| formula | symmetry | case | functional | remark | result | observed |
|---|---|---|---|---|---|---|
| BaYS2 | R-3m | - | PBEsol | - | mean atomic volume 25 A^3/atom | - |
| SnB4O7 | P-1 | - | HSE06 | - | calculated band gap E_g 4.3 eV | - |
| Ge8AsTe | Cmc21 | (011) surface | r2SCAN+D4 | may be polar | γ_surf 1.0 J/m2 | - |
| KScHf3N5 | R3m | - | r²SCAN | - | mean atomic volume 13 A^3/atom | - |
| BiAsO4 | I41/a | - | HSE06 | - | formation energy from the elements -1.3 eV/atom | BiAsO4 (phase not stated): formation enthalpy = -795.21 kJ/mol (298.15 K) |
| Ho3Pt | Pnma | - | r²SCAN | 4f moments left out; the magnetic order is undecided | magnetic moment per atom 0.1 μB per atom | - |
| Cs4PtTe | Pmn21 | - | r2SCAN+rVV10 | - | formation energy from the elements -0.7 eV/atom | - |
| RbNb2O4 | Amm2 | (011) surface | r²SCAN | - | γ_surf 0.9 J/m2 | - |
| CuRu2S2Cl | I4/mmm | - | r²SCAN | - | ρ_calc 5.80 g/cc; signed distance to the hull of all other phases (positive above) 96 meV atom⁻¹; cohesive energy of the solid 4.41 eV/atom; density of states at the Fermi level 0.28 per eV per atom | - |
| ScZrN2 | R-3m | - | r²SCAN | - | magnetic moment per atom 0.0 μB per atom | - |
| Hf10Ta6C15 | Im-3m | - | r²SCAN | - | mean atomic volume 12 A^3/atom | - |
| Hf10SnO21 | P-1 | - | r²SCAN | - | bulk modulus B 173 GPa | - |
| wurtzite ZnS | P63mc | - | r²SCAN | - | mean atomic volume 20 A^3/atom | volume = 19.81 Å³/atom (diffraction) |
| FeIn15P16 | I-43m | - | r2SCAN+rVV10 | - | bulk modulus B 71 GPa | - |
| LaOI | I4/mmm | - | HSE06 | - | calculated band gap E_g 4.8 eV | LaOI (P4/nmm): band gap = 4.82 eV (powder, diffuse reflectance) |
| Mg15Si(0001) | P-6m2 | - | RPBE | - | DFT (RPBE) adsorption energy for H* -0.32 eV | - |
| Be3AlN3(10-17) | R3m | - | r²SCAN | - | γ_surf 1.7 J/m2 | - |
| Sc3Ni | Pnma | (101) surface, no spin | r²SCAN | - | γ_surf 1.4 J/m2 | - |
| Si4B4O7N4H2 | Pm | - | r²SCAN | - | bulk modulus B 39 GPa | - |
| TaPt5Al | P4/mmm | - | r²SCAN | - | bulk modulus B 231 GPa | - |
| Mn2As | F-43m | elements: metals | r²SCAN | - | minimum site-exchange energy of two unlike atoms 2.11 eV | - |
| YPd4Cu6Au2 | Immm | - | r²SCAN | - | formation energy from the elements -0.3 eV/atom | - |
| 24R-SiC | - | Ne_{i} | the study of a defect (r2SCAN, against HSE06's band edges) | - | E_form (mid-gap Fermi level, growth conditions favoring the defect) 6.35 eV; energy to form the interstitial from its elemental reservoir at a mid-gap Fermi level 6.35 eV | - |
| Sr4Al6O13 | I-43m | - | r2SCAN+rVV10, with faces that a learned potential relaxed and DFT didn't | - | formation energy of a 5 nm nanoparticle from MLIP-relaxed slabs (no DFT relaxation) -3.109 eV/atom | - |
| B-Nb2O5 | C2/c | - | r²SCAN | - | magnetic moment per atom 0.0 μB per atom | - |
| Ca3Sn2O7 | Cmc21 | - | r²SCAN | - | bulk modulus B 147 GPa | - |
| MgV2O3 | Immm | - | HSE06 | - | calculated smallest direct gap 3.65 eV; ρ_calc 4.96 g/cc; signed distance to the hull of all other phases (positive above) 1 meV atom⁻¹ | - |
| Ni2Al2Si(01-11) | P-3m1 | NM calculation | r²SCAN | - | electron work function 4.2 eV | - |
| CaGa2Sb2 | R-3m | - | r²SCAN | - | bulk modulus B 48 GPa | - |
| CdSb2O6 | P321 | - | HSE06 | - | calculated band gap E_g 2.9 eV | CdSb2O6 (P-31m): optical gap = 3.48 eV (at an unstated temperature, from a diffuse-reflectance Tauc plot, on a powder) |
| Bi8Ge6O23(O2) | P1 | - | derived from HSE06, and from the study of self-trapping (r2SCAN, with the carrier's self-interaction removed), with any spin-orbit correction | - | calculated band gap (including any spin-orbit correction) minus the self-trapped hole level depth 1.44 eV | - |
| NaNi2AlO6 | Pnma | (001) surface, no spin | r2SCAN+U+rVV10 | - | γ_surf 1.4 J/m2 | - |